{"formula": "Sn3SiGe2C6", "sg": "Cm", "xc": "DFT (PBE)", "V/N [Å³/atom]": 14.0}
{"formula": "W", "sg": "Im-3m", "case": "(111) surface, 10.1 Å film", "xc": "DFT (PBE)", "vacuum work function [eV]": 4.22, "lab value": "work function 4.46 eV (single crystal, (111) face, field emission)"}
{"formula": "CuGaAsCl", "sg": "#9", "xc": "PBE+D4", "theoretical E_g [eV]": 0.29}
{"formula": "Mo2Si3C5", "sg": "#44", "xc": "PET-MAD-S 1.6 (machine-learned potential)", "enthalpy of formation [eV per atom]": 0.23}
{"formula": "RuIrBr6", "sg": "#162", "case": "neutral Br self-interstitial, supercell size: 24 atoms", "xc": "r²SCAN+D3(BJ)", "mean density of states in a window of roughly ±0.4 eV centred on E_F [states/eV per atom]": 0.229}
{"formula": "CdMgTe2", "sg": "#156", "case": "(11-20) slab, thickness t = 6.9 Å", "xc": "DFT-LDA", "surface formation energy [J/m2]": 0.40}
{"formula": "TaNb3N4", "sg": "#25", "xc": "DFT (PBEsol)", "enthalpy of formation [eV per atom]": -1.37}
{"formula": "In3AlO6", "sg": "#146", "case": "neutral In vacancy (site 3 of 3), supercell size: 40 atoms", "xc": "DFT-LDA", "mean outward relaxation of the nearest neighbours around the defect [Å]": 0.156, "maximum atomic displacement in the host lattice [Å]": 0.185}
{"formula": "β-ZrNCl", "case": "two-dimensional (2D) nanosheet, 3-layer slab", "xc": "PBE+D3(BJ)", "cleavage energy E_cl [J/m2]": 0.29}
{"formula": "WTiC2", "sg": "#166", "case": "(11-20) slab, thickness t = 7.6 Å", "xc": "DFT (r2SCAN)", "remark": "doubtful: it includes the strain energy of another functional's geometry", "surface formation energy [J/m2]": 3.29}
{"formula": "wurtzite AlAs", "sg": "#186", "case": "(11-20) slab, thickness t = 8.1 Å", "xc": "hybrid DFT (HSE06)", "theoretical E_g [eV]": 2.42, "lab value": "bulk AlAs (cubic, F-43m): band gap 2.16 eV (indirect)"}
{"formula": "AuAlAsBr", "sg": "#9", "case": "(010) slab, thickness t = 18.2 Å", "xc": "DFT (PBE)", "remark": "doubtful: it includes the strain energy of another functional's geometry", "surface formation energy [J/m2]": 0.25}
{"formula": "Ru3Sb", "sg": "Pm-3m", "case": "neutral Ru-on-Sb antisite, 32-atom cell", "xc": "r²SCAN+rVV10", "mean density of states in a window of roughly ±0.4 eV centred on E_F [states/eV per atom]": 1.320}
{"formula": "Hf3TiO8", "sg": "#42", "case": "La-for-Hf substitution (4-fold site), sublattice concentration 1/6", "xc": "DFT (PBE)", "total spin moment m_s of the cell [Bohr magnetons]": 0.983, "highest spin magnetic moment among all atomic sites [Bohr magnetons]": 0.083}
{"formula": "D023 HfAl3", "case": "(100) slab, thickness t = 10.0 Å", "xc": "r²SCAN+rVV10", "vacuum work function [eV]": 4.39}
{"formula": "HfSn3O8", "sg": "#47", "xc": "HSEsol", "theoretical widest gap in the density of states around E_F [eV]": 3.252, "theoretical E_gap (HOMO-LUMO) [eV]": 3.252}
{"formula": "ZrSiO4", "sg": "#141", "xc": "DFT (PBE)", "theoretical E_g [eV]": 4.59, "lab value": "band gap 6.5 eV (body-centred tetragonal, approximate)"}
{"formula": "AlBNP", "sg": "#156", "case": "(11-20) slab, thickness t = 11.1 Å", "xc": "DFT (PBE)", "ionization potential (IP) [eV]": 4.98}
{"formula": "alpha-Ti3C2Si", "xc": "DFT (PBEsol)", "cell length a [Å]": 3.042, "length of lattice vector c [Å]": 17.58, "lab value": "a = 3.065, c = 17.67 Å (powder, XRD)"}
{"formula": "wurtzite InAs", "sg": "P63mc", "case": "(10-10) surface, 11.1 Å film", "xc": "DFT (PBEsol)", "ionization potential (IP) [eV]": 4.87, "lab value": "InAs (F-43m): ionisation energy 5.31 eV (photothreshold)"}
{"formula": "AgCuIn2S4", "sg": "I-4", "case": "(100) surface, 14.0 Å film", "xc": "hybrid DFT (HSE06)", "theoretical E_g [eV]": 1.75}
{"formula": "ZnO", "sg": "#136", "case": "neutral Zn vacancy, supercell size: 32 atoms", "xc": "DFT (PBEsol)", "theoretical widest gap in the density of states around E_F [eV]": 0.798, "theoretical E_gap (HOMO-LUMO) [eV]": 0.000, "lab value": "undoped ZnO (P63mc): band gap 3.2 eV (300 K)"}
{"formula": "WMo4C5", "sg": "Amm2", "case": "(010) surface, 21.7 Å film", "xc": "DFT (PBE)", "remark": "doubtful: it includes the strain energy of another functional's geometry", "surface formation energy [J/m2]": 3.45}
{"formula": "Zn3Ti2Ge3", "sg": "#12", "case": "Li-for-Zn substitution (next to 6 Ge, 4 Ti and 2 Zn), sublattice concentration 1/9", "xc": "DFT (PBEsol)", "mean density of states in a window of roughly ±0.4 eV centred on E_F [states/eV per atom]": 0.448}
{"formula": "MgS", "sg": "#186", "case": "(10-10) slab, thickness t = 6.9 Å", "xc": "DFT-LDA", "ionization potential (IP) [eV]": 6.39}
{"formula": "Au2SiP2", "sg": "#63", "xc": "DFT (PBE)", "mass density [g/cm³]": 7.963, "nearest-neighbor distance averaged over all atoms [Å]": 2.317, "cell length a [Å]": 3.156, "b-axis lattice constant [Å]": 11.35, "length of lattice vector c [Å]": 11.27, "average distance d_avg from Si to the 9 nearest atoms [Å]": 3.210}
{"formula": "YN", "sg": "#216", "case": "neutral Y vacancy, supercell size: 32 atoms", "xc": "DFT (PBE)", "theoretical widest gap in the density of states around E_F [eV]": 1.776, "theoretical E_gap (HOMO-LUMO) [eV]": 0.254, "lab value": "undoped YN (Fm-3m): band gap 1.5 eV"}
{"formula": "NbWO4", "sg": "#65", "case": "(010) slab, thickness t = 7.0 Å", "xc": "DFT (PBEsol)", "surface formation energy [J/m2]": 1.14}
{"formula": "CaF2-type CoSi2", "case": "(111) slab, thickness t = 15.3 Å", "xc": "DFT (PBEsol)", "mean density of states in a window of roughly ±0.2 eV centred on E_F [states/eV per atom]": 0.457}
{"formula": "InGa2Bi3", "sg": "#119", "xc": "DFT (PBE)", "Voigt–Reuss–Hill shear modulus [GPa]": 16.36, "E_VRH [GPa]": 42.27, "elastic stiffness constant C11 [GPa]": 57.90, "elastic stiffness constant C12 [GPa]": 17.17, "elastic stiffness constant C13 [GPa]": 26.49, "elastic stiffness constant C33 [GPa]": 49.20}
{"formula": "AuBr", "sg": "#138", "case": "two-dimensional (2D) nanosheet, 3-layer slab", "xc": "PBE+D3(BJ)", "ionization potential (IP) [eV]": 5.29}
{"formula": "SnSi3Ge4", "sg": "#38", "case": "Sb-for-Sn substitution, -2% biaxial strain in the (001) plane, 1/4 doping", "xc": "AM05", "theoretical E_gap (HOMO-LUMO) [eV]": 0.000}